Simulation summary

DFT (PBE) predicts that ordered GaP0.5As0.5 (P3m1) has a volume of 22.4 Å³/atom.

PET-OMAD-S+D3(BJ) (machine-learned potential) gives ε-InSe (P-6m2) (-2% biaxial strain in the (0001) plane) a volume of 26.6 Å³/atom.

PET-OMAD-S (machine-learned potential) predicts that NiCo3Si8 (Cmmm) ((010) biaxial strain, ε = +2%) has a volume of 12.8 Å³/atom.

PET-OMat-S (machine-learned potential) predicts that Al3P2As (Cc) has a volume of 21.7 Å³/atom.

PBE+U predicts that Li4Cr3Mn3O12 (F222) has a volume of 9.7 Å³/atom.

RPBE predicts that ordered Ge0.5Si0.5O2 (C222_1) has a volume of 15.0 Å³/atom.

r2SCAN meta-GGA predicts that CaHgBi (F-43m) has a volume of 31.5 Å³/atom.

r2SCAN+D3(BJ) gives GeBr4 (P-43m) ((001) biaxial strain, ε = +1.5%) a volume of 36.6 Å³/atom. In the lab, unstrained GeBr4 (P21/c) shows a volume of 34.68 Å³/atom (93 K, diffraction).

DFT (PBEsol) predicts that ZnAgLuP2 (P3m1) has a volume of 18.1 Å³/atom.

Stillinger-Weber (force field) predicts that Cd4SSeTe2 (R3m) has a volume of 29.9 Å³/atom.

PET-OMAD-S (machine-learned potential) gives GeSi2N4 (Pm) ([010] axis strained uniaxially by -1.5%) a volume of 11.0 Å³/atom.

vdW-DF-cx predicts that TaBiSn2O6 (R-3) has a volume of 14.6 Å³/atom.

r2SCAN meta-GGA gives HfGeSi (P2) (P = 8 GPa) a volume of 15.9 Å³/atom.

PET-MAD-S 1.6 (machine-learned potential) gives AlGaInN3 (Imm2) a volume of 10.1 Å³/atom.

MEAM (force field) gives Fe3Mn (C2/m) (P = 2 GPa) a volume of 11.8 Å³/atom.

GFN1-xTB (tight binding) gives CuPt-type In0.5Ga0.5P ((0001) biaxial strain, ε = -1.5%) a volume of 23.6 Å³/atom.